SiO2 [I-42d], under uniaxial strain of +3% in the [110] direction, other dimensions fixed by DFT (r2SCAN) => theoretical smallest direct gap 6.424 eV; vs observed: unstrained SiO2 (P42/mnm): optical gap = 8.75 eV (single crystal, 290 K, optical absorption threshold)
Cd3SeTe2 [P-4m2] by r²SCANh => theoretical smallest direct gap 1.459 eV
ZnSnSe2 [P63mc] by GW (G₀W₀@HSE06) => theoretical smallest direct gap 1.894 eV
ScGaN2 [R-3m], +2.4% uniaxial strain along [11-20] by optB86b-vdW => theoretical smallest direct gap 2.659 eV
HgPbMg2Te4 [P3m1] by M11 => theoretical smallest direct gap 5.466 eV
IrAuS2 [R-3m] by DFT (r2SCAN) => theoretical smallest direct gap 1.638 eV
Ga2CuAgO4 [P-6m2] by r²SCAN+D3(BJ) => theoretical smallest direct gap 1.487 eV
PdCaF6 [Fm-3m], lattice fixed to that of SrPdF6 by DFT (LDA) => theoretical smallest direct gap 1.754 eV
wurtzite BN, ε_[1-100] = -2.4%, uniaxial by hybrid DFT (HSE06) => theoretical smallest direct gap 9.867 eV; vs observed: BN (hexagonal (layered), P63/mmc): smallest direct gap = 6.42 eV (film, 300 K, photocurrent excitation spectroscopy)
wurtzite BP [P63mc] by DFT (r2SCAN) => theoretical smallest direct gap 2.902 eV; vs observed: BP (F-43m): smallest direct gap = 4.25 eV (film, photo- and electroreflectance)
AuYBaTe3 [Cmcm] by hybrid DFT (HSE06) => theoretical smallest direct gap 1.516 eV
Ta2Sr2O7 [Cmcm], shear strain of +3.38% between the [100] and [001] directions by RS-DDH => theoretical smallest direct gap 5.126 eV; vs observed: unstrained Ta2Sr2O7 (Cmcm): band gap = 4.6 eV